Computed values

We ran r²SCAN on SrCrAs in P63/mmc and found that its density is 4.74 g/cm³, its energy above competing phases is 167 meV/atom, its cohesive energy is 3.41 eV/atom and its states at Fermi level is 0.14 per eV per atom. We ran r2SCAN+U+rVV10 on silver manganese iron chloride (AgMnFeCl₆) in R3 and found that its theoretical band gap is 1.21 eV. When NaCrSiO₄ in P1 is calculated with GGA-PBE, the net magnetic moment is 0.00 μB/atom. When Z-phase CrTaN is calculated with r²SCAN, the formation energy is -0.82 eV/atom. We ran GGA-PBE on scandium chromium carbide (ScCrC₂) in Pmmn and found that its largest atomic moment is 0.63 μB, its magnetisation is 0.18 T, its size of the spin polarisation at Fermi level is 11 % and its lead of parallel spins over the best other order is 4 meV per magnetic atom. When lanthanum osmium iodide (La₂OsI₂) in P3̄m1 is calculated with GGA-PBE, the density is 6.26 g/cm³, the energy above competing phases is 217 meV/atom and the cohesive energy is 4.69 eV/atom. We ran GGA-PBE on sodium indium iodide (Na₄In₃I₁₃) in R3m and found that its theoretical band gap is 2.40 eV. We ran r²SCAN on TiNiSb in F-43m and found that its density is 7.34 g/cm³, its cohesive energy is 4.51 eV/atom and its states at Fermi level is 0.94 per eV per atom. We ran r2SCAN+D3 on SbAs₃Te₆ in Pm and found that its net magnetic moment is 0.00 μB/atom. We ran HSE on calcium carbide (Ca₂C₃) in Pnnm and found that its theoretical band gap is 2.26 eV. When cesium zirconium oxide (Cs₂ZrO₃) in Cmcm is calculated with HSEsol, the theoretical band gap is 5.39 eV. We ran r2SCAN+rVV10 on BaRuO₂N in P4/mmm and found that its largest atomic moment is 0.40 μB, its magnetisation is 0.00 T, its size of the spin polarisation at Fermi level is 0.0 % and its lead of parallel spins over the best other order is -6.2 meV per magnetic atom. When thallium bismuth oxide (TlBiO₂) in P4/nmm is calculated with r2SCAN+rVV10, the theoretical excess of a free layer's least direct gap over its band gap is 0.32 eV, the depth of a free layer's highest filled level below the vacuum's is 4.89 eV, the step in the vacuum level across a free layer is 1.91 eV, the theoretical excess of a free layer's band gap over the crystal's is 1.28 eV and the net moment of a free layer is 0 μB per nm². When cesium zinc nickel fluoride (CsZnNiF₆) in Imma is calculated with r²SCAN, the density is 4.62 g/cm³, the energy above competing phases is 6 meV/atom and the cohesive energy is 3.84 eV/atom. When α-LiIO₃ is calculated with GGA-PBE, the volume is 14.1 Å³/atom. In the lab, it shows a volume of 13.44 Å³/atom (diffraction). We ran r²SCAN on copper iron chromium sulfide (Cu₂FeCrS₄) in I4̄2m and found that its volume is 18.1 Å³/atom.